* Cs1 S1 Te1 Y1 in R3m: r²SCAN (remark: without LO-TO splitting) ω_max(Γ) 234 cm-1
* tetragonal PbTiO₃, +1% biaxial strain in the (110) plane: LDA (remark: doubtful: it relaxed to a cell whose proportions differ from the given one's by over 8%) volume 12 Å³/atom [observed: unstrained PbTiO3 (P4mm): volume = 12.66 Å³/atom (90 K, diffraction)]
* Al1 As6 Ga2 In3 in P3m1: PET-MAD-S 1.6 (machine-learned potential) formation energy from the elements -0.4 eV per atom
* Cu1 Mo4 in P1̄: EAM (force field) volume 15 Å³/atom
* Ba2 Rh2 Zn1 in R3̄m, -2.4% biaxial strain in the (0001) plane, other dimensions held: HSE average in-plane stress (tensile positive) -3.656 GPa
* Mg2CdHg4S7 in R3m, +1.5% biaxial strain in the (0001) plane: GGA-PBEsol lowest ω_opt(Γ) (< 0 if imaginary) 17.31 cm-1
* Hg1 Se2 Te3 Zn4 in R3m, +2.4% uniaxial strain along [11-20]: GGA-PBEsol energy relative to the unstrained structure 2.510 meV per atom, stress along the uniaxial loading direction (positive for tension) 1.289 GPa
* As1 Ga4 N1 P2 in R3m: LDA (VWN) calculated bandgap energy 0.0 eV
* La3Mg2Ga in P-3m1, on the lattice of La3In2Ga: GGA-PBEsol DOS within ~0.2 eV of E_F 0.969 states/eV per atom
* O2 Sc1 in C2/m, +3% uniaxial strain along [100], other dimensions held: HSE average nearest-neighbor distance 1.882 Å, d_min(O–first shell) 1.432 Å, largest O–ligand distance in the first coordination shell 2.168 Å
* K4 O6 S1 Se1 in P3m1, -2% biaxial strain in the (0001) plane: HSE calculated bandgap energy 5.8 eV
* zinc blende HgSe in F4̄3m, -3% biaxial strain in the (111) plane, other dimensions held: r2SCAN0 calculated bandgap energy 0.7 eV [observed: unstrained HgSe (F-43m): band gap = 0.0 eV (zero-gap material)]
* Ga2 Se2 Te1 in R3̄m, -0.5% biaxial strain in the (0001) plane: r2SCAN+rVV10 DOS within ~0.2 eV of E_F 0.250 states/eV per atom, energy relative to the unstrained structure 0.508 meV per atom, average in-plane stress (tensile positive) -0.740 GPa
* Mo1 Pt1 in P6̄m2, on the lattice of MoRu: r²SCAN average nearest-neighbor distance 2.725 Å, mean Pt-site bond distance (CN = 12) 2.739 Å
* Ba1 O9 Si4 in P6̄c2: RS-DDH calculated bandgap energy 8.0 eV
* As7 Ga5 In2 in R3m: HSE calculated E_g^dir 0.689 eV
* Pb1 Pt1 Se1 Te1 in Pmn2₁: optB88-vdW bulk modulus 49 GPa
* ZrNH in F-43m: PBEsol+U volume 10 Å³/atom
* Ag2 Sr1 Te2 in P3̄m1: HSE m_e* 0.14 m0
* Ba1 Cd2 O2 S2 Sr1 in P3m1: GGA-PBEsol bulk modulus 60 GPa
* Al1 Ca1 Cl4 F2 In1 in C2: r²SCAN average ε_∞ 2.819, directionally averaged long-wavelength refractive index 1.679
* Ti5Ni3 in P4/mmm: HSE (remark: without LO-TO splitting) ω_max(Γ) 319 cm-1
* ordered GaSb₀.₇₅P₀.₂₅ in P4̄3m: GGA-PBEsol DOS within ~0.4 eV of E_F 0.058 states/eV per atom
* I2 Se1 Sr2 in P3̄m1, on the lattice of Sr2TeI2: r2SCAN+D3(BJ) (remark: without LO-TO splitting) ω_max(Γ) 153 cm-1